Calculated properties

When Na3LiV8O16 (space group Pm) is calculated with PBE+U, the E_form is -2.46 eV per atom.

We ran PET-OMAD-S (machine-learned potential) on Pb₆Cd₂S₃Se₅ (space group Pm) and found that its E_form is -0.52 eV per atom.

We ran GGA-PBE on Mn2STe (space group P3m1) (remark: not the ground state) and found that its E_form is -0.24 eV per atom.

When YSc₂As₃ (space group P4/mmm) is calculated with PET-MAD-S 1.6 (machine-learned potential), the E_form is -1.65 eV per atom.

We ran rev-vdW-DF2 on KPS₃ (space group C2/m) (remark: doubtful: it includes the strain energy of another functional's geometry) and found that its E_form is -0.76 eV per atom.

When a sheet of ZrSnSe4 is calculated with GGA-PBEsol, the E_form is -0.73 eV per atom.

We ran LDA on LiBiGe₂O₆ (space group P4/mmm) (remark: doubtful: it includes the strain energy of another functional's geometry) and found that its E_form is -1.83 eV per atom.

When Ta₃SnS₆ (space group P6₃/mcm) is calculated with GGA-PBEsol (remark: doubtful: it includes the strain energy of another functional's geometry), the E_form is -1.11 eV per atom.

When TaRuC2 (space group P-6) is calculated with rSCAN (remark: doubtful: it includes the strain energy of another functional's geometry), the E_form is 0.35 eV per atom.

In experiments on ZnS (F-43m), the formation enthalpy is -206 kJ/mol (298 K, thermochemical tables). We ran r²SCAN+D3(BJ) on zinc-blende ZnS and found that its E_form is -1.03 eV per atom.

We ran GGA-PBE on TaTiGe₂Si₂ (space group F222) and found that its E_form is -0.40 eV per atom.

We ran GGA-PBEsol on In₂B₂P₃As (space group Pmm2) and found that its E_form is 0.09 eV per atom.

When YScGa₆N₈ (space group C2/m) is calculated with PET-OMat-S (machine-learned potential), the E_form is -0.43 eV per atom.

When LiCuBr₂ (space group P4̄m2) is calculated with PET-OMat-S (machine-learned potential) (remark: doubtful: it includes the strain energy of another functional's geometry), the E_form is -0.97 eV per atom.

When TaRu (space group P4/mmm) (started as Cmmm) is calculated with PET-OMAD-S (machine-learned potential), the E_form is -0.31 eV per atom.

We ran r²SCAN on Ge₄Si₃C (space group P3m1) (remark: doubtful: it includes the strain energy of another functional's geometry) and found that its E_form is 0.34 eV per atom.

When HgZnOSe (space group P3m1) is calculated with GGA-PBEsol, the E_form is -0.41 eV per atom.

We ran MACE-MPA-0 (machine-learned potential) on BaPdCdGa₂ (space group P4/nmm) and found that its E_form is -0.52 eV per atom.

We ran GGA-PBE on WTaSiN (space group Pmm2) and found that its E_form is -0.18 eV per atom.

When YGa₂Al₃N₆ (space group Cm) is calculated with LDA (remark: doubtful: it includes the strain energy of another functional's geometry), the E_form is -1.29 eV per atom.

We ran SevenNet-0 (machine-learned potential) on TiNiAl₂ (space group I4/mmm) and found that its E_form is -0.35 eV per atom.

As measured, InN (P63mc) has a formation enthalpy of -4.8 kcal/mol (298 K). When indium nitride (InN) (space group P6̄m2) is calculated with LDA, the E_form is 0.34 eV per atom.

We ran revTPSS on Nb₃VO₈ (space group Cmmm) (remark: doubtful: it includes the strain energy of another functional's geometry) and found that its E_form is -2.50 eV per atom.

We ran LDA on In₃Te₂S (space group P3̄m1) (remark: doubtful: it includes the strain energy of another functional's geometry) and found that its E_form is -0.37 eV per atom.